Computed values

Task: estimate the MACE-MPA-0 (machine-learned potential) result for IrCu₂ [P6̄2m] (remark: without LO-TO splitting).
Answer: highest optical phonon frequency at Γ 209 1/cm

Task: estimate the HSE06 result for Ti5Fe [P4/mmm].
Answer: softest optical mode frequency at q = 0 (negative if unstable) 119.1 1/cm

Q: What does r²SCAN give for Ga₂Al₃P₅ [I4̄m2]?
A: The mean atomic volume is 20 Å^3/atom.

Task: estimate the PET-OMAD-S (machine-learned potential) result for MgMoN₂ [P6₃/mmc].
Answer: mean atomic volume 10 Å^3/atom
As measured, it has a volume of 9.68 Å³/atom (298 K, diffraction).

Task: estimate the PBEsol+D3(BJ)+U result for Rb₂Zn₂OSe₂ [C2/m] (-2% uniaxial strain along [100]).
Answer: calculated smallest valence-to-conduction band gap at the same k-point 2.062 eV

Task: estimate the N12 result for CaRh₃InGe [P6̄m2].
Answer: heat of formation -0.5 eV/atom

Task: estimate the PBEsol result for HfTiNbAu [P4mm].
Answer: density of states within about 0.2 eV of the Fermi energy 1.012 states/eV per atom, mean magnitude of the group velocity on the Fermi surface 3.544 10⁵ m/s, Voigt–Reuss–Hill shear modulus 44.84 GPa, VRH Young's modulus 122.4 GPa, elastic stiffness c11 184.0 GPa and elastic stiffness c12 147.3 GPa

Task: estimate the PBEsol result for Ti₂VGe₂Si₄ [C222] (remark: without LO-TO splitting).
Answer: highest optical phonon frequency at Γ 391 1/cm

Q: What does r²SCAN give for Mg3Te2S [Cc] (+1.5% biaxial strain in the (001) plane)?
A: The mean atomic volume is 30 Å^3/atom.

Q: What does HSE06 give for AlNbO4 [I41md]?
A: The calculated smallest valence-to-conduction band gap at the same k-point is 3.654 eV.

Q: What does r²SCAN give for TaRh2 [Cmmm] (+0.8% biaxial strain in the (001) plane)?
A: The calculated energy band gap is 0.0 eV.

Task: estimate the r²SCAN result for GeSiC₂ [R3m] (-1% uniaxial strain along [0001]).
Answer: lattice parameter a 3.156 Å, length of lattice vector c 16.01 Å, crystallographic density D_x 4.500 g/cm3, mean nearest-neighbor separation 1.769 Å, minimum first-shell distance around Ge 1.965 Å and maximum first-shell bond length around germanium 1.965 Å

Q: What does EAM (force field) give for Ti4PtAg [P4/mmm] (remark: doubtful: it relaxed to a cell whose proportions differ from the given one's by over 8%)?
A: The mean atomic volume is 17 Å^3/atom.

Q: What does r²SCAN give for alpha-cristobalite GeO₂ (remark: without LO-TO splitting)?
A: The highest optical phonon frequency at Γ is 948 1/cm.
In the lab, GeO2 (rutile, P42/mnm) shows a highest zone-centre phonon of 870 cm⁻¹ (B2g Raman).

Q: What does MS-PBEl give for Mg₃PtAu₂ [P4/mmm]?
A: The density of states within about 0.2 eV of the Fermi energy is 0.291 states/eV per atom.

Task: estimate the PBEsol result for AuCu [Pm3̄m].
Answer: density of states within about 0.2 eV of the Fermi energy 0.288 states/eV per atom, mean magnitude of the group velocity on the Fermi surface 12.42 10⁵ m/s, Drude ħω_p (rms average over x, y and z) 8.937 eV and ρ_0λ averaged over transport directions 7.470 10⁻¹⁶ Ω m²